compound & space group & system & method & remark & result & measured \\
\hline
Br$_{4}$Cs$_{2}$Mn & I4/mmm, no. 139 & - & DFT (LDA) & not the ground state & directionally averaged hole effective mass (harmonic mean) 0.513 m_0; maximum local spin moment 4.294 Bohr magnetons & - \\
Sc2HfPd & P4/mmm & - & vdW-DF-cx & - & Debye temperature from elastic constants 302.8 K & - \\
Mg4Se2STe & I-42m & - & DFT-PBEsol & doubtful & directionally averaged hole effective mass (harmonic mean) 0.672 m_0 & - \\
Ag$_{2}$Cs$_{3}$I & P4/mmm, no. 123 & +1.5% [100] uniaxial strain & TASK & - & theoretical electronic band gap 1.79 eV & - \\
Co$_{5}$NbNiTa & P4/mmm, no. 123 & - & PBEsol+SOC & - & theoretical electronic band gap 0.00 eV & - \\
bridgmanite (MgO$_{3}$Si) & - & - & SG4 & - & bulk modulus K 244 GPa & bulk modulus = 254 GPa (GdFeO3-type perovskite, isothermal, from high-pressure compression) \\
AgCd & Pm-3m, no. 221 & ε$_{biax}$ = +0.75% in the (001) plane & SCAN & - & average volume per atom 18.5 A^3/atom & unstrained AgCd (Pm-3m): volume = 18.46 Å³/atom (diffraction) \\
ordered MgSe$_{0.125}$Te$_{0.875}$ & Pmm2, no. 25 & - & DFT-r2SCAN & - & ΔH$_{f}$ -1.10 eV atom⁻¹ & - \\
AuClI$_{2}$Rb$_{4}$ & Imma, no. 74 & - & PET-OMat-S (machine-learned potential) & - & G$_{H}$ 5.00 GPa; E$_{Hill}$ 12.72 GPa; highest Γ-point phonon frequency of the simulation cell 94.23 cm⁻¹; energy relative to the P2/m ordering 2.371 meV atom⁻¹; VRH Poisson's ratio 0.271; longitudinal sound velocity v$_{l}$ (polycrystalline) 2.088 km/s & - \\
AgCd$_{2}$GaSe$_{4}$ & Cm, no. 8 & ε$_{biax}$ = +1% in the (010) plane & DFT-HSE06 & - & theoretical lowest direct bandgap 0.624 eV & unstrained AgCd2GaSe4 (Pmn21): band gap = 1.7 eV (293 K, optical absorption edge) \\
CrAl3 & I4/mmm & +2% uniaxial strain along [001], other dimensions held & MACE-MPA-0 (machine-learned potential) & not the ground state & strain energy E$_{s}$ 2.918 meV atom⁻¹; σ$_{uniaxial}$ (tensile > 0) 3.156 GPa & - \\
Fe3Ge & Fm-3m & - & DFT-r2SCAN & - & magnetic moment per atom 1.68 μB/atom & saturation moment per atom = 1.323 μB (saturation magnetisation) \\
Ag$_{2}$BiIn$_{5}$Ni$_{2}$ & P3m1, no. 156 & ε$_{biax}$ = +3% in the (0001) plane & DFT-r2SCAN & - & N(E) within ~0.2 eV of E$_{F}$ 0.414 states/eV per atom; strain energy E$_{s}$ 12.01 meV atom⁻¹; average in-plane stress (tensile positive) 2.940 GPa & - \\
2H-AgAlO$_{2}$ & - & - & DFT-r2SCAN & - & average volume per atom 11.0 A^3/atom & volume = 11.09 Å³/atom (diffraction) \\
Cu2SiSe3 & Cc & +4.5% biaxial strain in the (100) plane & GLLB-SC & - & theoretical electronic band gap 0.93 eV & - \\
Co$_{3}$Ge$_{2}$S$_{2}$ & R-3m, no. 166 & applied [0001]–[1-100] shear of +4.5% & DFT-r2SCAN & - & magnetic moment per atom 0.14 μB/atom & - \\
Au$_{3}$C$_{6}$CsN$_{6}$Pd & P312, no. 149 & - & vdW-DF2 & - & theoretical electronic band gap 0.00 eV & - \\
CoRuSc$_{10}$ & P-1, no. 2 & - & DFT-HSE06 & - & spin polarization near the Fermi level 22.15 %; maximum local spin moment 1.733 Bohr magnetons & - \\
B$_{2}$H$_{12}$N$_{2}$Si$_{2}$ & P2$_{1}$/c, no. 14 & - & optB88-vdW & - & effective mass of electrons 0.94 m_0 & - \\
beta-acetonitrile (C$_{2}$H$_{3}$N) & - & pressure: 1 GPa & rVV10 & - & effective mass of electrons 1.10 m_0 & - \\
C$_{7}$H$_{8}$S & P2$_{1}$, no. 4 & +3.6% biaxial strain in (010), no Poisson relaxation & EV93 & - & theoretical electronic band gap 3.79 eV & - \\
AgBaPSr & F-43m, no. 216 & - & DFT-r2SCAN & - & ΔH$_{f}$ -0.74 eV atom⁻¹ & - \\
MoNb$_{2}$Ru & P4/mmm, no. 123 & - & DFT-r2SCAN & - & average volume per atom 16.2 A^3/atom & - \\
ordered LuSe$_{0.8}$S$_{0.2}$ & I4/mmm, no. 139 & ε$_{biax}$ = -1% in the (001) plane & DFT-PBEsol & - & average volume per atom 20.7 A^3/atom & - \\
Tl3V2CrO6 & C2/m & - & PBE+U & - & average volume per atom 15.6 A^3/atom & - \\
beta-SeSn & Cmcm, no. 63 & - & AK13 & - & directionally averaged hole effective mass (harmonic mean) 0.158 m_0 & SeSn (orthorhombic, Pnma): hole mass = 0.15 m_e (density-of-states) \\
Sc2GeO5 & C2/c & +1% uniaxial strain along [010] & DFT-r2SCAN & - & maximum distance from Sc to its first-shell neighbors 2.193 Å; mean ε$_{trans}$ -0.302 % & - \\
Co$_{3}$V & Pm-3m, no. 221 & - & r²SCAN+SOC & - & N(E) within ~0.2 eV of E$_{F}$ 0.662 states/eV per atom & - \\
Li$_{2}$ScTe$_{4}$Y & P2/m, no. 10 & - & DFT-PBEsol & - & Te-site bond length averaged over the 6 nearest neighbours 2.972 Å & - \\
ordered Cu$_{2}$ZrTe$_{2.5}$S$_{0.5}$ & Cm, no. 8 & ε$_{biax}$ = +3% in the (001) plane & evGW@r²SCAN & - & theoretical lowest direct bandgap 0.958 eV & - \\
AuSr$_{2}$Zn$_{3}$ & Imm2, no. 44 & - & DFT-r2SCAN & - & average volume per atom 25.0 A^3/atom & - \\
CGeSi$_{2}$ & Pmc2$_{1}$, no. 26 & ε$_{biax}$ = -0.5% in the (100) plane & DFT-r2SCAN & - & maximum distance from C to its first-shell neighbors 1.992 Å; relative change in the (100) interplanar spacing 0.221 % & - \\